Simulation summary

1. Zn2PoO3Cl2 (space group P21/m): HSE theoretical direct gap Eg^dir 4.18 eV, theoretical band gap including spin-orbit coupling 3.81 eV
2. BaLa2ZnO5 (space group I4/mcm): HSE theoretical band gap Eg 4.66 eV [measured: optical gap = 4.7 eV (roughly, from a Tauc plot for an indirect gap, at an unstated temperature, by diffuse reflectance, on a powder)]
3. Hf2In2CCl2 (space group R-3m): r²SCAN+rVV10, from the Fermi surface average plasma frequency ωp 5.47 eV
4. ordered Sr0.5Ca0.5H (space group R-3m): r²SCAN cell volume per atom 20.8 Å^3/atom
5. cubic YOF (space group F-43m): HSE cell volume per atom 12.9 Å^3/atom [measured: YOF (R-3m): volume = 13.10 Å³/atom (diffraction)]
6. hexagonal MoTe2: r²SCAN effective hole mass mh* along the direction of largest mass 1.90 m₀, vertical energy spacing from the valence band edge to the next band below 0.44 eV, minimum energy separation to the next conduction band for states near the CBM 0.46 eV, minimum VB1–VB2 splitting over states near the VBM 0.02 eV, r2SCAN hole effective mass averaged in the layer plane 1.08 m₀
7. RaAl4 (space group I4/mmm): r²SCAN intrinsic resistivity at 300 K 25.1 μΩ-cm
8. Na2Sm3O(BO3)3 (space group Cm): r²SCAN, of the electrons alone, at long wavelengths RI 1.763, birefringence magnitude 0.065
9. RbSbP2S6 (space group P21): r²SCAN+rVV10 enthalpy of formation -0.58 eV/atom
10. HfAs2 (space group Pnma): r²SCAN+rVV10 magnetization M 0.00 Bohr magnetons per atom
11. RbScTe4 (space group P4/nbm): r²SCAN+rVV10 cell volume per atom 33.0 Å^3/atom
12. Cs2HfSe2S (space group C2221): r²SCAN+rVV10 theoretical direct gap Eg^dir 2.08 eV